DFT results

According to DFT-LDA, Ag$_{2}$ScGe (P4/mmm, no. 123) has a volume of 17.1 Å³/atom. At the PBEsol+D3 level, Na$_{2}$InGaH$_{4}$ (Amm2, no. 38) (uniaxial strain ε = +0.8% along [001]) shows a volume of 15.6 Å³/atom. At the OFR2 level, Zr$_{2}$C (P$\bar{3}$m1, no. 164) shows a volume of 17.1 Å³/atom. At the mBEEF level, Si$_{7}$C (Pmm2, no. 25) (uniaxial strain ε = +2.4% along [010]) shows a volume of 17.3 Å³/atom. At the r2SCAN+SOC level, LaPdBi$_{2}$ (P4/nmm, no. 129) shows a volume of 27.5 Å³/atom. According to SOGGA, Na2YAgI2Br4 (P1) has a volume of 32.1 Å³/atom. According to DFT (PBEsol), LuSc$_{3}$O$_{6}$ (R3, no. 146) has a volume of 11.9 Å³/atom. According to EAM (force field), AuAg$_{4}$ (I4/m, no. 87) (at p = 10 GPa) has a volume of 15.7 Å³/atom. At the r2SCAN+rVV10 level, Mg$_{2}$CuAgAl$_{2}$ (C2/m, no. 12) shows a volume of 16.7 Å³/atom. At the HSE06 hybrid DFT level, Cd$_{3}$HgSn$_{4}$S$_{4}$ (Cm, no. 8) (uniaxial strain ε = +1% along [001]) shows a volume of 26.0 Å³/atom. Measurements on unstrained CuNbO3 (C2/m) find a volume of 13.54 Å³/atom (diffraction). According to r2SCANh, CuNbO$_{3}$ (C2/m, no. 12) (-1% isotropic strain within the (001) plane) has a volume of 13.5 Å³/atom. At the rev-vdW-DF2 level, BaCa$_{3}$Te$_{4}$ (P4/mmm, no. 123) shows a volume of 35.3 Å³/atom.